Computed values

At the PBE+D3(BJ) level, Lu2Zn17 (space group R-3m) shows a density of states within about 0.4 eV of the Fermi level of 0.223 states/eV per atom.

According to PBE, ZnMnMgN3 (space group Cc, no. 9) ((100) in-plane biaxial strain of -2.4%) has a magnetic moment of 0.32 μB per atom.

At the SevenNet-l3i5 (machine-learned potential) level, ordered Sn0.5Ge0.5Se0.5Te0.5 (space group P4mm, no. 99) (uniaxial strain ε = +1.5% along [100]) shows a volume of 29.2 Å³ per atom.

According to PBEsol, Hg6S5Se (space group P-4m2, no. 115) has a lowest optical phonon at the zone centre (negative if imaginary) of 18.20 cm⁻¹.

According to LDA, an isolated sheet of germanium(II) selenide (under an in-plane biaxial strain of -2%) has an ionization energy of 4.02 eV.

At the GFN1-xTB (tight binding) level, Sn7Ge3Si2 (space group P3m1, no. 156) (uniaxial strain ε = -2.4% along [1-100]) shows an energy relative to the unstrained cell of 2.706 meV/atom and a uniaxial stress, positive in tension of -1.236 GPa.

At the WC level, magnesium germanium nitride (space group P3m1, no. 156) (remark: doubtful: the gap is so narrow that the bands may be crossed or inverted) shows a calculated smallest direct gap of 0.137 eV. Experimentally, MgGeN2 (Pna21) has a band gap of 4.28 eV (film, optical transmittance).

According to PBEsol, an isolated sheet of H2FeO2 (under an in-plane biaxial strain of +1%) has a magnetic moment of 0.80 μB per atom.

At the r2SCAN level, Au4VO4 (space group I-42m) shows a density of states within about 0.2 eV of the Fermi level of 0.324 states/eV per atom.

At the Tersoff (force field) level, ordered Ge0.25Si0.75 (space group P-4m2, no. 115) ((001) in-plane biaxial strain of -1.5%) (remark: without LO-TO splitting) shows a highest zone-center phonon of 529 cm⁻¹. Experiment gives Ge0.25Si0.75 (diamond-type random alloy, Fd-3m) a highest zone-centre phonon of 502 cm⁻¹ (film, 300 K, Raman scattering).

According to PW91, FeNi (space group C2/m, no. 12) (uniaxial strain ε = -1.5% along [010]) has a density of states within about 0.2 eV of the Fermi level of 0.972 states/eV per atom, a mean Fermi velocity of 2.636 10⁵ m/s, a spin polarisation near the Fermi level of -61.29 % and a largest spin moment on one atom of 2.540 μB. As measured, unstrained FeNi (alloy, Fm-3m) has an ordered moment of 2.6 μB (for Fe, neutron diffuse scattering).

According to PBE+D3(BJ), Na2VF6 (space group P-3m1) has a magnetic moment of 0.11 μB per atom.